Calculated properties

Within r2SCAN, MgZnO2 [Cmmm, No. 65] (under biaxial strain of +0.5% in the (001) plane) is found to have a volume of 12.4 A^3/atom. SrSnSSe [Pmm2, No. 25] was studied in PBEsol, where its volume equals 27.2 A^3/atom. Within HSE06, NbWTiC3 [P3m1, No. 156] is found to have a volume of 13.1 A^3/atom. CaReF6 [R-3] was studied in PET-OMat-S (machine-learned potential), where its volume equals 19.0 A^3/atom. When Pt (Fm-3m) is measured, the volume is 15.08 Å³/atom (diffraction). Pt [Fm-3m, No. 225] was studied in LDA, where its volume equals 14.7 A^3/atom. Ti3MoSi2 [P-3m1, No. 164] was studied in PBEsol, where its volume equals 14.5 A^3/atom. Within r²SCAN+SOC, TiHf2 [Cmmm, No. 65] is found to have a volume of 20.5 A^3/atom. La2S2Se [Immm, No. 71] was studied in PBEsol, where its volume equals 32.2 A^3/atom. Within HSE06, InGeSb [P213] is found to have a volume of 27.0 A^3/atom. CdHg4Se3Te2 [Imm2, No. 44] (under biaxial strain of +0.8% in the (001) plane) was studied in r2SCAN, where its volume equals 31.9 A^3/atom. Na2Rh [Fm-3m, No. 225] (pressurized to 1 GPa) was studied in PBEsol, where its volume equals 23.8 A^3/atom. BeInAlTeSe3 [P1, No. 1] was studied in r2SCAN, where its volume equals 26.0 A^3/atom. Within SG4, Mg5PdIn [P4/mmm, No. 123] is found to have a volume of 21.0 A^3/atom. Within MS2, CdMgO2 [P4/mmm] is found to have a volume of 11.6 A^3/atom. Ba2OsBiO6 [R-3, No. 148] (uniaxially strained by -1.5% along [1-100]) was studied in r2SCAN (remark: not the ground state; doubtful: the cells may differ in a second way, such as a distortion that only some of them made, so their differences needn't come from the stated change), where its volume equals 15.4 A^3/atom. Within r2SCAN, RuPt [R-3m] is found to have a volume of 14.4 A^3/atom.